Crystal & Symmetry & Case & Method & Remark & Result & experiment \\
\hline
L12 titanium trialuminide & - & - & TPSS & - & DOS within ~0.2 eV of E$_F$ 0.577 states/eV per atom & - \\
ordered Si$_{0.75}$Ge$_{0.25}$O$_2$ & Pmm2 & in the SnSi$_3$O$_8$ lattice & HSE & - & calculated band gap 4.4 eV & - \\
Ti-Ag compound Ti$_2$Ag & I4/mmm & P = 4.5 GPa & GGA-PBEsol & - & lattice parameter along the a axis 2.850 Å; c 11.81 Å; density 7.047 g/cm³; mean nearest-neighbor separation 2.778 Å; minimum first-shell distance around Ti 2.742 Å; maximum distance from Ti to its first-shell neighbors 2.856 Å & Ti2Ag (MoSi2 type (C11b), I4/mmm) at ambient pressure: a = 2.96, c = 11.85 Å (converted to the accepted unit cell) \\
2H-WTe2 & P63/mmc & - & GW (G₀W₀@PBEsol) & - & calculated lowest direct bandgap 1.306 eV & - \\
Ru-Fe-Ni compound RuFe$_2$Ni & P4/mmm & P = 5 GPa & GGA-PBE & - & (V − V$_0$)/V$_0$ -4.234 % & - \\
Fe-Ni compound FeNi & Pm$\bar{3}$m & - & GGA-PBE & - & DOS within ~0.2 eV of E$_F$ 1.599 states/eV per atom; mean Fermi velocity ⟨v$_F$⟩ 2.667 10⁵ m/s; near-E$_F$ spin polarization -78.51 %; maximum atom-resolved spin moment 2.806 μB & Fe0.5Ni0.5 (alloy, Fm-3m): ordered moment = 2.54 μB (single crystal, for Fe, 300 K, disordered, neutron scattering) \\
ordered MoS$_{0.5}$SeTe$_{0.5}$ & P3m1 & - & rev-vdW-DF2 & - & formation enthalpy -0.6 eV per atom & - \\
Ti2NF2Cl & Pmmm & -3% uniaxial strain along [010], other dimensions held & GGA-PBE & - & DOS within ~0.2 eV of E$_F$ 0.450 states/eV per atom & - \\
Au-Cu compound AuCu$_6$ & R$\bar{3}$m & uniaxial strain ε = -0.5% along [0001] & GGA-PBEsol & - & DOS within ~0.2 eV of E$_F$ 0.302 states/eV per atom; E$_{strain}$ 0.227 meV per atom & - \\
SrZrO$_2$Se & P4/mmm & - & GW (G₀W₀@PBEsol) & - & calculated lowest direct bandgap 3.412 eV & - \\
ordered Mg$_{0.8}$Hg$_{0.2}$O & Immm & - & TPSS & - & calculated band gap 1.0 eV & - \\
GeBi2Ga2Te7 & P3m1 & at 1.5 GPa & r2SCAN+rVV10 & - & lattice parameter along the a axis 4.150 Å; density 7.269 g/cm³; mean nearest-neighbor separation 2.900 Å; minimum first-shell distance around Bi 3.019 Å; maximum distance from Bi to its first-shell neighbors 3.225 Å; (V − V$_0$)/V$_0$ -4.251 % & - \\
Sc$_2$Ge$_2$S$_5$ & P$\bar{3}$m1 & - & rVV10 & - & directional harmonic mean hole mass ⟨1/m$_h$*⟩⁻¹ 0.593 m_0; G$_{VRH}$ 24.13 GPa; Young's modulus E in the Hill approximation 61.69 GPa; stiffness matrix element C11 110.1 GPa; stiffness matrix element C12 32.57 GPa & - \\
ordered Ta$_{0.75}$Nb$_{0.25}$S$_2$ & - & ultrathin sheet & r²SCAN & - & lowest optical-branch frequency at the BZ center (negative for an imaginary mode) 98.59 cm⁻¹ & - \\
Mg$_2$CoO$_3$F & Pnma & - & PBE+U & - & total magnetic moment per atom 0.0 μB/atom & - \\
LiGaMo$_2$O$_8$ (lithium gallium molybdenum oxide) & P$\bar{1}$ & under biaxial strain of -1.2% in the (010) plane & r²SCAN & - & average volume per atom 13 Å³ per atom & unstrained LiGaMo2O8 (P-1): volume = 12.93 Å³/atom (293 K, diffraction) \\
Co$_3$GaN (cobalt gallium nitride) & Pm$\bar{3}$m & - & LDA & - & calculated band gap 0.0 eV & - \\
cadmium gallium sulfide & Fd$\bar{3}$m & uniaxial strain ε = -1.2% along [001] & MACE-MPA-0+D3(BJ) (machine-learned potential) & - & average volume per atom 20 Å³ per atom & unstrained CdGa2S4 (I-4): volume = 22.37 Å³/atom (diffraction) \\
TaVN$_2$ (tantalum vanadium nitride) & P$\bar{6}$m2 & under biaxial strain of +2.4% in the (10$\bar{1}$0) plane & PET-MAD-S 1.6 (machine-learned potential) & - & average volume per atom 10 Å³ per atom & - \\
Mn3Ni & Pm-3m & - & PET-OMat-S (machine-learned potential) & not the ground state & bulk modulus 160 GPa & - \\
NaCuAs & P63/mmc & - & WC & - & lowest optical-branch frequency at the BZ center (negative for an imaginary mode) 46.60 cm⁻¹ & - \\
Fe2Ni2N & P4/mmm & -1.2% biaxial strain in the (001) plane & GGA-PBEsol & - & total magnetic moment per atom 1.3 μB/atom & - \\
Ti-Ta-W-Co compound TiTaWCo$_9$ & P3m1 & uniaxial strain ε = -1.2% along [0001] & revTPSS & - & DOS within ~0.4 eV of E$_F$ 0.919 states/eV per atom & - \\
YAl$_2$BN$_4$ & Pm & - & HSE & - & calculated lowest direct bandgap 3.264 eV & - \\
RbN$_2$ (rubidium nitride) & I4/mmm & under biaxial strain of -0.75% in the (100) plane & LDA & - & DOS within ~0.2 eV of E$_F$ 0.537 states/eV per atom; mean Fermi velocity ⟨v$_F$⟩ 4.022 10⁵ m/s; E$_{strain}$ 0.302 meV per atom; average in-plane normal stress (+ tensile, − compressive) -0.475 GPa & - \\
Cd$_3$Be$_2$S$_5$ (cadmium beryllium sulfide) & R3m & - & PET-OMat-S (machine-learned potential) & - & formation enthalpy -0.7 eV per atom & - \\
InWO$_2$ (indium tungsten oxide) & R$\bar{3}$m & - & r²SCAN & - & DOS within ~0.2 eV of E$_F$ 0.365 states/eV per atom & - \\
hessite (disilver telluride) & - & -4.5% biaxial strain parallel to (010), zero out-of-plane strain & GGA-PBEsol & - & E$_{strain}$ 57.61 meV per atom; average in-plane normal stress (+ tensile, − compressive) -10.66 GPa & - \\
diantimony triselenide & - & ultrathin sheet, uniaxially strained by +4% along a shortest lattice vector, transverse dimensions unchanged & GGA-PBEsol & - & conduction band minimum below the vacuum level 4.8 eV & - \\
PtNiGeSi & Pmc2$_1$ & +1% biaxial strain parallel to (001), zero out-of-plane strain & GGA-PBEsol & - & mean nearest-neighbor separation 2.354 Å; minimum first-shell distance around Si 2.344 Å; maximum distance from Si to its first-shell neighbors 2.483 Å & - \\
nickel(II) niobate & P$\bar{1}$ & - & GGA-PBEsol & - & maximum atom-resolved spin moment 1.487 μB & - \\
Mg-Ag-In compound Mg$_3$Ag$_4$In & R$\bar{3}$m & under biaxial strain of +1% in the (0001) plane & GGA-PBE & - & DOS within ~0.2 eV of E$_F$ 0.255 states/eV per atom & - \\